Task: estimate the HSE06 result for PbCd2Te3 in C2/c.
Answer: DOS near EF (about ±0.4 eV) 0.088 states/eV per atom

Task: estimate the optPBE-vdW result for Fe3Zn in Immm.
Answer: formation enthalpy 0.05 eV/atom

Task: estimate the revTPSS result for RbKCdO2 in I4mm (-1.5% biaxial strain in the (001) plane).
Answer: average electron effective mass 0.69 m₀

Task: estimate the HSE06+D3(BJ) result for C2H3N5O2 in P212121 (remark: doubtful: it includes the strain energy of another functional's geometry).
Answer: formation enthalpy 0.07 eV/atom

Task: estimate the PBEsol result for GeSn8C in R3m (under an applied pressure of 1 GPa).
Answer: atomic volume 29.1 Å³/atom

Task: estimate the HISS+SOC result for Ti2GaC in R3m (uniaxial [1-100] strain of +1%).
Answer: calculated bandgap 0.00 eV

Q: What does PBEsol+D3 give for wurtzite ZnTe in P63mc?
A: The atomic volume is 28.1 Å³/atom.
In the lab, it shows a volume of 27.59 Å³/atom (diffraction).

Q: What does r2SCAN+SOC give for Ca2Ag2AlSn3 in Cm (under an applied pressure of 0.5 GPa)?
A: The DOS near EF (about ±0.2 eV) is 0.387 states/eV per atom.

Task: estimate the HISS result for BaCaPb in P4/nmm (remark: without LO-TO splitting).
Answer: top zone-centre optical mode 193 1/cm

Task: estimate the PET-OMat-S (machine-learned potential) result for Fe2Ru9Ag in P4/mmm.
Answer: bulk elastic modulus 235 GPa

Q: What does r2SCAN give for CsRb3P2Br10 in Pmm2?
A: The directionally averaged hole effective mass (harmonic mean) is 1.823 m₀, the VRH shear modulus G is 6.53 GPa, the aggregate Young's modulus Y (VRH) is 16.46 GPa, the Poisson's ratio (Hill) is 0.260 and the longitudinal wave speed cL in a polycrystal is 2.389 km/s.

Q: What does PET-OMat-S (machine-learned potential) give for TaNbPd in P4/nmm (-4.5% biaxial strain parallel to (001))?
A: The energy relative to the unstrained structure is 57.90 meV atom⁻¹ and the mean in-plane stress (negative in compression) is -11.13 GPa.